Computed values

## monoclinic BaY2F8 (space group C2/m)
r2SCAN results
r2SCAN phonon thermal conductivity in the a direction at 300 K from Boltzmann transport theory: 2.98 W/mK
lattice contribution to the thermal conductivity along b at 300 K (Boltzmann transport, r2SCAN meta-GGA): 2.49 W/mK
κL along c at 300 K (r2SCAN-BTE): 3.20 W/mK
r2SCAN BTE mean free path Λ50 at 50% thermal conductivity accumulation at 300 K: 9.0 nm
isotope-pure κph at T = 300 K, averaged over directions (BTE, r2SCAN): 2.85 W/mK
fractional four-phonon contribution to the inverse lifetime of heat-carrying phonons at 300 K from Boltzmann transport theory at the r2SCAN level: 9.0 %
expt.: thermal conductivity 3.5 W/(m K) (monoclinic, 300 K)

## tetragonal Fe11Co5 (space group P4/mmm)
r2SCAN results
bulk modulus: 197 GPa

## monoclinic Ba2(O2)F2 (space group C2/m)
r²SCAN with the gap of HSE06, with independent particles results
optical constant k of the film at 193 nm: 0.11
n_film(193 nm): 1.91

## hexagonal ZrRu6P4 (space group P-6m2)
r2SCAN results
magnetization M: 0.00 μB per atom

## orthorhombic Ce2FeO5 (space group Pnma)
r2SCAN results
ΔHf: -3.09 eV/atom

## cubic Zn3BeS4 (space group P-43m)
HSE06 results
calculated energy band gap: 4.02 eV

## cubic NiIrSi (space group F-43m)
phonons alone in PBEsol, at 300 K results
300 K mean free path of conduction electrons: 20.2 nm

## CaIrIn4 (space group Pmma), (015) surface
r2SCAN results
surface energy σ: 0.95 J/m²

## pyrite-type ZnSe2
r2SCAN results
magnetization M: 0.00 μB per atom

## Zr5C4O (space group R-3m)
r2SCAN results
bulk modulus: 219 GPa

## tetragonal ordered CdTe0.5S0.5 (space group P-4m2)
r²SCAN+rVV10, without spin-orbit coupling, over all directions results
CBM effective mass: 0.12 m_0

## B2 ZrRu (space group Pm-3m)
r2SCAN results
volume per atom: 17.3 Å³ per atom
expt.: volume 17.21 Å³/atom (diffraction)